| Compound | Symmetry | System | measured | Method | Remark | Result |
|---|---|---|---|---|---|---|
| Ca4PSbBr2 | P2/m | - | - | hybrid DFT (HSE06) | - | theoretical electronic band gap 1.7 eV |
| TiIr5 | Cmmm | - | - | DFT (r2SCAN) | - | average DOS within approximately ±0.2 eV of the Fermi level 0.773 states/eV per atom |
| Na2Mg2AsBi | P4mm | - | - | PET-OMat-S (machine-learned potential) | - | lowest Γ-point phonon frequency excluding acoustic modes (imaginary reported as negative) 62.74 1/cm |
| LuB | P21/m | - | - | r²SCAN+D3(BJ) | - | average DOS within approximately ±0.4 eV of the Fermi level 0.533 states/eV per atom |
| W3Rh5 | Amm2 | at 1.5 GPa | - | DFT (r2SCAN) | - | volume 14 Å3/atom |
| ordered CaCd1.5Zn0.5O3 | C2 | - | - | MACE-MPA-0 (machine-learned potential) | - | bulk modulus B 73 GPa |
| YVOSe2 | C2/m | - | - | hybrid DFT (HSE06) | - | ΔHf -2.2 eV atom⁻¹ |
| Re5Ga | Cmmm | +1.5% biaxial strain parallel to (100) | - | DFT (r2SCAN) | without LO-TO splitting | highest-frequency Γ mode without LO–TO splitting 206 1/cm |
| Ti2CuGe | P4/mmm | +1% (001) biaxial strain, out-of-plane dimension fixed | - | DFT (r2SCAN) | - | theoretical electronic band gap 0.0 eV |
| Y8Si5C | I-4 | - | - | r²SCAN+D3(BJ) | - | average DOS within approximately ±0.4 eV of the Fermi level 0.339 states/eV per atom |
| CdZn2Te3 | P3m1 | at 1.5 GPa | - | PET-OMat-S (machine-learned potential) | - | lowest Γ-point phonon frequency excluding acoustic modes (imaginary reported as negative) 28.91 1/cm |
| InGaO3 II | - | - | volume = 11.42 Å³/atom (diffraction) | DFT (r2SCAN) | - | volume 12 Å3/atom |